First-principles data

We ran r²SCAN on brannerite-type thorium titanate (+1% uniaxial deformation along [001]) (remark: without LO-TO splitting) and found that its highest phonon wavenumber at q = 0 (without LO–TO splitting) is 753 cm⁻¹. In experiments on unstrained ThTi2O6 (brannerite (monoclinic), C2/m), the highest zone-centre phonon is 765 cm⁻¹ (ceramic, Raman spectroscopy).

When a 2D form of ordered Sb₂S₁.₅Se₀.₅Te (ε = +4% along the shortest lattice translation, zero transverse strain) is calculated with GGA-PBEsol (remark: without LO-TO splitting), the highest phonon wavenumber at q = 0 (without LO–TO splitting) is 243 cm⁻¹.

When ordered Mg₀.₅Zn₀.₅Se (space group R3̄m, No. 166) (-1% uniaxial deformation along [0001]) is calculated with GGA-PBE (remark: without LO-TO splitting), the highest phonon wavenumber at q = 0 (without LO–TO splitting) is 261 cm⁻¹.

We ran GFN1-xTB (tight binding) on hexagonal close-packed ruthenium metal (remark: without LO-TO splitting) and found that its highest phonon wavenumber at q = 0 (without LO–TO splitting) is 200 cm⁻¹.

When YSc₂N₃ (space group Cmcm, No. 63) is calculated with r²SCAN (remark: without LO-TO splitting), the highest phonon wavenumber at q = 0 (without LO–TO splitting) is 619 cm⁻¹.

We ran SevenNet-0 (machine-learned potential) on GeZn₄O₅ (space group R3m, No. 160) (remark: without LO-TO splitting) and found that its highest phonon wavenumber at q = 0 (without LO–TO splitting) is 520 cm⁻¹.

When NaCl-type silver(I) iodide is calculated with PBE+D3(BJ)+SOC (remark: without LO-TO splitting), the highest phonon wavenumber at q = 0 (without LO–TO splitting) is 70 cm⁻¹. In the lab, AgI (P63mc) shows a highest zone-centre phonon of 112 cm⁻¹ (nanostructure, Raman scattering).

When BiSbSe₂Te (space group R3m, No. 160) is calculated with SevenNet-0+D3(BJ) (machine-learned potential) (remark: without LO-TO splitting), the highest phonon wavenumber at q = 0 (without LO–TO splitting) is 175 cm⁻¹. Experiment gives it a highest zone-centre phonon of 186.6 cm⁻¹ (5 K, polarised Raman scattering).

When MnFe2 (space group P-3m1) (-1.5% biaxial strain in the (0001) plane) is calculated with r²SCAN (remark: without LO-TO splitting), the highest phonon wavenumber at q = 0 (without LO–TO splitting) is 296 cm⁻¹.

When Sn2Ge3Si3 (space group P3m1) (at 2 GPa) is calculated with PET-OMAD-S (machine-learned potential) (remark: without LO-TO splitting), the highest phonon wavenumber at q = 0 (without LO–TO splitting) is 448 cm⁻¹.

When Ga₂AlAs₃ (space group P3m1, No. 156) is calculated with r²SCAN (remark: without LO-TO splitting), the highest phonon wavenumber at q = 0 (without LO–TO splitting) is 371 cm⁻¹.

When ZnAl2 (space group P-3m1) is calculated with GGA-PBEsol (remark: doubtful: the k-mesh, or the interpolation on it, may be too coarse; without LO-TO splitting), the highest phonon wavenumber at q = 0 (without LO–TO splitting) is 275 cm⁻¹.

We ran SevenNet-0 (machine-learned potential) on ordered Ta₀.₅Nb₀.₅P (space group P3̄m1, No. 164) (remark: without LO-TO splitting) and found that its highest phonon wavenumber at q = 0 (without LO–TO splitting) is 347 cm⁻¹.

We ran PET-OMAD-S (machine-learned potential) on hafnia (space group P4₂/nmc, No. 137) (remark: without LO-TO splitting) and found that its highest phonon wavenumber at q = 0 (without LO–TO splitting) is 654 cm⁻¹. As measured, HfO2 (P21/c) has a highest zone-centre phonon of 773 cm⁻¹ (Raman scattering).

We ran PET-OMat-S (machine-learned potential) on ordered YSc₀.₇₅Ga₀.₂₅N₂ (space group P2/m, No. 10) (remark: without LO-TO splitting) and found that its highest phonon wavenumber at q = 0 (without LO–TO splitting) is 588 cm⁻¹.

When Sn₅Si₇ (space group Cm, No. 8) is calculated with PET-OMat-S (machine-learned potential) (remark: without LO-TO splitting), the highest phonon wavenumber at q = 0 (without LO–TO splitting) is 445 cm⁻¹.

When rock-salt PbSe (space group Fm-3m) (-1% biaxial strain in the (001) plane) is calculated with PET-MAD-S 1.6 (machine-learned potential) (remark: without LO-TO splitting), the highest phonon wavenumber at q = 0 (without LO–TO splitting) is 59 cm⁻¹. As measured, unstrained PbSe (NaCl type, Fm-3m) has a zone-centre TO phonon of 44 cm⁻¹ (77 K).

When 2H-germanium (ε_biax = +2.4% in the (0001) plane) is calculated with DFT-LDA (remark: without LO-TO splitting), the highest phonon wavenumber at q = 0 (without LO–TO splitting) is 288 cm⁻¹. Measurements on unstrained Ge (4-layer polytype, P63/mmc) find a highest zone-centre phonon of 299 cm⁻¹ (powder, Raman).

When ordered K₀.₅Li₀.₅Te (space group P6₃/mmc, No. 194) is calculated with AM05 (remark: without LO-TO splitting), the highest phonon wavenumber at q = 0 (without LO–TO splitting) is 196 cm⁻¹.

We ran rigid-ion Morse (force field) on Mg2SnO4 (space group P-3m1) (remark: without LO-TO splitting) and found that its highest phonon wavenumber at q = 0 (without LO–TO splitting) is 808 cm⁻¹.

We ran GFN1-xTB (tight binding) on wurtzite indium(III) arsenide (ε_biax = -1.2% in the (112̄0) plane) (remark: without LO-TO splitting) and found that its highest phonon wavenumber at q = 0 (without LO–TO splitting) is 238 cm⁻¹. Experiment gives InAs (P63mc) a highest zone-centre phonon of 217.2 cm⁻¹ (nanostructure, 78 K, Raman scattering).

When hexagonal WC (space group P-6m2) (+1.2% shear strain between [1-100] and [11-20]) is calculated with rev-vdW-DF2 (remark: without LO-TO splitting), the highest phonon wavenumber at q = 0 (without LO–TO splitting) is 616 cm⁻¹.

When FePI (space group Pmn2₁, No. 31) (uniaxial ε_[010] = +2%, ε⊥ = 0) is calculated with revPBE (remark: without LO-TO splitting), the highest phonon wavenumber at q = 0 (without LO–TO splitting) is 386 cm⁻¹.

When Ag₃Bi₂SbSe₆ (space group P3̄m1, No. 164) is calculated with SevenNet-l3i5 (machine-learned potential) (remark: without LO-TO splitting), the highest phonon wavenumber at q = 0 (without LO–TO splitting) is 161 cm⁻¹.

When wurtzite aluminum nitride (ε_biax = -1.5% in the (0001) plane) is calculated with MACE-MPA-0 (machine-learned potential) (remark: without LO-TO splitting), the highest phonon wavenumber at q = 0 (without LO–TO splitting) is 737 cm⁻¹. In the lab, AlN (F-43m) shows a highest zone-centre phonon of 646 cm⁻¹ (film, infrared spectroscopic ellipsometry).

When PtCu2 (space group P-3m1) (+0.5% biaxial strain in the (0001) plane) is calculated with GGA-PBE (remark: without LO-TO splitting), the highest phonon wavenumber at q = 0 (without LO–TO splitting) is 234 cm⁻¹.

When BiCuSeO (space group P4/nmm, No. 129) (ε_biax = -1% in the (110) plane) is calculated with PET-OMat-S (machine-learned potential) (remark: without LO-TO splitting), the highest phonon wavenumber at q = 0 (without LO–TO splitting) is 424 cm⁻¹.

We ran GFN1-xTB (tight binding) on ordered InP₀.₅As₀.₅ (space group P4̄m2, No. 115) (+4.5% uniaxial deformation along [001]) (remark: without LO-TO splitting) and found that its highest phonon wavenumber at q = 0 (without LO–TO splitting) is 322 cm⁻¹.

We ran rev-vdW-DF2 on ordered Cd₀.₇₅Zn₀.₂₅Se (space group P3m1, No. 156) (remark: without LO-TO splitting) and found that its highest phonon wavenumber at q = 0 (without LO–TO splitting) is 205 cm⁻¹.

When ordered GaTe₀.₂₅Se₀.₂₅S₀.₅ (space group P3m1, No. 156) (uniaxial ε_[11̄00] = +2%, ε⊥ = 0) is calculated with PET-OMAD-S+D3(BJ) (machine-learned potential) (remark: without LO-TO splitting), the highest phonon wavenumber at q = 0 (without LO–TO splitting) is 329 cm⁻¹.

When ordered GaSe₀.₅S₀.₅ (space group P6̄m2, No. 187) is calculated with PBEsol+D3 (remark: without LO-TO splitting), the highest phonon wavenumber at q = 0 (without LO–TO splitting) is 356 cm⁻¹. Experiment gives GaSe0.5S0.5 (alloy, layered hexagonal, P63/mmc) a highest zone-centre phonon of 340 cm⁻¹ (Raman spectroscopy).

We ran GGA-PBE on ordered Cd₀.₅Zn₀.₅O (space group R3m, No. 160) (ε_biax = +1% in the (0001) plane) (remark: without LO-TO splitting) and found that its highest phonon wavenumber at q = 0 (without LO–TO splitting) is 506 cm⁻¹.